When the hafnium titanium oxide HfTiO4 (Cm, monoclinic) (biaxially strained by +3% in the (010) plane) is calculated with r²SCAN, the volume is 13.7 Å³/atom.
We ran GGA-PBE on Ga5AlN6 (Cm) (at 7.5 GPa) and found that its volume is 11.1 Å³/atom.
We ran r²SCAN on Ga4PAs2Sb (Cm, monoclinic) and found that its volume is 23.5 Å³/atom.
We ran MACE-MPA-0 (machine-learned potential) on InCuSSe (I212121, orthorhombic) (biaxially strained by -4.5% in the (001) plane) and found that its volume is 22.8 Å³/atom.
We ran PET-OMat-S (machine-learned potential) on ScCu2AlO4 (C2/m) and found that its volume is 11.6 Å³/atom.
We ran GGA-PBEsol on NaTaS3 (R3c) and found that its volume is 20.8 Å³/atom.
When AgGeF6 (P-1, triclinic) is calculated with SevenNet-l3i5 (machine-learned potential), the volume is 14.3 Å³/atom.
We ran PW91 on AlB2-type YB2 and found that its volume is 12.1 Å³/atom. Measurements on it find a volume of 12.12 Å³/atom (diffraction).
When the chromium molybdenum nitride CrMoN2 (P63/mmc, hexagonal) is calculated with GGA-PBE, the volume is 9.1 Å³/atom.
We ran GGA-PBE on MgB2ZrO6 (R-3, rhombohedral) and found that its volume is 10.3 Å³/atom.
When eta-Ru2Zr4N (at p = 8 GPa) is calculated with GGA-PBEsol, the volume is 15.8 Å³/atom.
We ran rev-vdW-DF2 on GaB5N3As3 (P3m1, trigonal) (at p = 4.5 GPa) and found that its volume is 10.5 Å³/atom.